When CsGaAsH (P3m1) is calculated with PBEsol on HSE06 bands+SOC, the isotropically averaged electron mobility μe at 300 K is 850.4 cm² V⁻¹ s⁻¹, the electron mobility (⊥ c, 300 K) is 1165 cm² V⁻¹ s⁻¹ and the mobility of electrons parallel to the c axis at T = 300 K is 220.1 cm² V⁻¹ s⁻¹.

We ran DFT (PBEsol) on the Sr-Ir-Ga compound SrIr3Ga2 (P6/mmm) and found that its bulk modulus is 168 GPa.

When Cu2CdGeSe4 (copper cadmium germanium selenide) (I-4) (on the lattice of Cu2ZnGeSe4) is calculated with SevenNet-l3i5 (machine-learned potential), the lowest optical-branch frequency at the BZ center (negative for an imaginary mode) is 39.55 cm⁻¹.

When Ti2TaN3 (titanium tantalum nitride) (I4/mmm) is calculated with LAK (remark: doubtful: it includes the strain energy of another functional's geometry), the formation enthalpy is -1.51 eV/atom.

We ran r2SCAN meta-GGA on the W-Ru-Rh-Pt compound WRuRhPt (Pmmm) and found that its V/N is 14.5 Å^3/atom.

When Pt3Cd (Pm-3m) (-1.6% biaxial strain in the (001) plane) is calculated with r2SCAN meta-GGA (remark: without LO-TO splitting), the ω_max(Γ) is 194 cm⁻¹.

When Zr3Pt4P4 (I-42m) is calculated with r2SCAN meta-GGA, the V/N is 19.4 Å^3/atom.

We ran r2SCAN meta-GGA on BeHg7SSe7 (P3m1) (remark: without LO-TO splitting) and found that its ω_max(Γ) is 515 cm⁻¹.

We ran r2SCAN meta-GGA on LaScRu (P4/nmm) and found that its V/N is 23.4 Å^3/atom.

We ran r2SCAN-L on CHf4NSi2 (P-3m1) and found that its formation enthalpy is -0.98 eV/atom.

When the Ir-Ag-Zn compound Ir2AgZn4 (Cmmm) is calculated with BLYP, the electronic density of states near the Fermi level (within about 0.2 eV) is 0.256 states/eV per atom.

When the Ni-Sn compound NiSn (P63/mmc) (+1.5% uniaxial strain along [0001]) is calculated with HSEsol, the calculated Eg is 0.00 eV.

When Se (P21/c) at ambient pressure is measured, the volume is 28.47 Å³/atom (173 K, diffraction). We ran rVV10 on Se (selenium) (C2/m) (at 3 GPa) (remark: doubtful: it relaxed to a cell whose proportions differ from the given one's by over 8%) and found that its V/N is 25.3 Å^3/atom.

In experiments on Ni2Si (orthorhombic, Pnma), the resistivity is 25 μΩ cm (approximate). We ran r2SCAN meta-GGA on Ni2Si (dinickel silicide) (Pmmn) and found that its ρ(300 K) is 11.7 μΩ·cm.

When the Sc-Ti compound ScTi3 (P63/mmc) is calculated with HSE06 hybrid DFT, the V/N is 18.8 Å^3/atom.

We ran rMS-RPBEl on Mg3AlGaSe6 (magnesium aluminum gallium selenide) (R3m) (-1.5% uniaxial strain along [1-100]) and found that its calculated Eg is 0.15 eV.

In experiments on Ga2Te3 (F-43m), the formation enthalpy is -193 kJ/mol (298 K, calorimetry). We ran r2SCAN meta-GGA on Ga2Te3 (digallium tritelluride) (I41md) and found that its formation enthalpy is -0.39 eV/atom.

We ran r2SCAN meta-GGA on Cd3HgS2Se2 (R3m) and found that its V/N is 27.2 Å^3/atom.

When ordered Rb0.5Na0.5HI2 (I222) is calculated with DFT (PBEsol), the lowest optical-branch frequency at the BZ center (negative for an imaginary mode) is 25.02 cm⁻¹, the mean electronic dielectric constant ε∞ is 3.562 and the directionally averaged long-wavelength refractive index is 1.887.

We ran HSE06+D3(BJ) on 2H-tantalum(IV) sulfide (P63/mmc) (+3% biaxial strain in the (0001) plane, other dimensions held) and found that its lowest optical-branch frequency at the BZ center (negative for an imaginary mode) is 32.43 cm⁻¹.

When BaC2 (barium acetylide) (C2/m) is calculated with r2SCAN+D3(BJ)-ATM, the static relative permittivity is 9.7.

We ran SG4 on SrCaNBr (P-3m1) and found that its static relative permittivity is 14.6.

When ordered Mg0.25Zn0.75SnAs2 (P1) is calculated with r2SCAN meta-GGA (remark: without LO-TO splitting), the ω_max(Γ) is 305 cm⁻¹.

When MnPt2Ni9 (P-3m1) is calculated with DFT (PBEsol), the total magnetic moment per atom is 0.79 Bohr magnetons per atom.

When CdSn3S4 (cadmium tin sulfide) (P4/mmm) (on the lattice of CdSn3Se4) is calculated with HSE06 hybrid DFT, the calculated Eg is 0.16 eV.

When the Y-Ru-Co compound Y2RuCo3 (R-3m) is calculated with r2SCAN meta-GGA, the V/N is 16.3 Å^3/atom.

When Cu3Zn (I4/mmm) is calculated with DFT-LDA, the V/N is 11.4 Å^3/atom.

When BaAg2Ga3 (P6/mmm) is calculated with DFT (PBEsol), the ρ(300 K) is 22.0 μΩ·cm.

We ran HSE06 hybrid DFT on ordered Ge0.25Si0.75C (P-4m2) (-1.5% uniaxial strain along [001]) and found that its calculated direct gap Eg,dir is 2.294 eV.

When AlAs4In5P2 (R3) is calculated with DFT (PBEsol), the stiffness matrix element C33 is 121.9 GPa, the stiffness matrix element C44 is 24.31 GPa, the maximum zone-centre phonon frequency ω_max of the modelled cell is 374.9 cm⁻¹, the ν (Hill average) is 0.293, the theoretical Vickers hardness (Hv, empirical model) is 4.474 GPa and the longitudinal wave velocity of the polycrystalline aggregate is 4.459 km s⁻¹.

We ran r2SCAN meta-GGA on B3P2Sb (P3m1) and found that its formation enthalpy is -0.06 eV/atom.

When HgSnN2 (mercury tin nitride) (I-42d) (on the lattice of CdSnN2) is calculated with DFT-LDA, the calculated Eg is 0.00 eV.